{"formula": "InAlPSb", "sg": "P3m1", "case": "(11-20) surface, 4.3 Å film", "xc": "DFT-PBE", "electron affinity χ [eV]": 3.7}
{"formula": "Ga2Cu", "sg": "Fm-3m", "case": "(110) surface, 8.1 Å film", "xc": "DFT-PBEsol", "work function φ [eV]": 4.6}
{"formula": "VFe", "sg": "Pm-3m", "xc": "DFT-PBE", "magnetic moment [Bohr magnetons per atom]": 0.4, "lab value": "saturation moment per atom = 0.41 μB (saturation magnetisation)"}
{"formula": "Ga2NP", "sg": "P3m1, No. 156", "case": "(11-20)-oriented surface, 3.5 Å thick", "xc": "SevenNet-l3i5 (machine-learned potential)", "surface energy [J m-2]": 0.2}
{"formula": "C2GeSn", "case": "isolated sheet", "xc": "HSE06@PBE", "calculated largest spacing between adjacent energy levels near the Fermi level [eV]": 2.604, "calculated energy gap between occupied and unoccupied states [eV]": 2.604}
{"formula": "CrTiZrN3", "sg": "Imm2", "case": "(010) surface, 4.4 Å film", "xc": "DFT-r2SCAN", "remark": "doubtful: it includes the strain energy of another functional's geometry", "surface energy [J m-2]": 1.3}
{"formula": "InGaSc2N4", "sg": "P3m1", "case": "neutral Sc vacancy (site 2 of 2), 32-atom cell", "xc": "DFT-r2SCAN", "net spin magnetic moment per cell [μ_B]": 3, "maximum site-projected spin moment [μ_B]": 0.648}
{"formula": "O4TiV", "sg": "I-4m2, No. 119", "case": "(100)-oriented surface, 3.8 Å thick", "xc": "DFT-r2SCAN", "remark": "doubtful: it includes the strain energy of another functional's geometry", "surface energy [J m-2]": 0.5}
{"formula": "monoclinic hafnia", "sg": "P21/c, No. 14", "case": "(001)-oriented surface, 10.3 Å thick", "xc": "HSE06@PBE", "electron affinity χ [eV]": 2.8, "lab value": "HfO2 (phase not stated): electron affinity = 2.5 eV"}
{"formula": "C3Mo2W", "sg": "R32, No. 155", "xc": "PET-MAD-S 1.6 (machine-learned potential)", "formation energy per atom [eV/atom]": -0.2}
{"formula": "Au2Mg5Zn5", "sg": "Pm, No. 6", "xc": "DFT-PBEsol", "ρ [g/cm3]": 6.548, "average nearest-neighbor distance ⟨dNN⟩ [Å]": 2.741, "unit-cell parameter a [Å]": 5.294, "cell length b [Å]": 3.002, "lattice parameter c [Å]": 13.44, "conventional unit-cell parameter β [deg]": 90.35}
{"formula": "gamma-GaSe", "sg": "R3m", "xc": "PBE0@PBE", "calculated direct gap Eg,dir [eV]": 1.899, "lab value": "band gap = 2.01 eV (295 K, photoluminescence peak)"}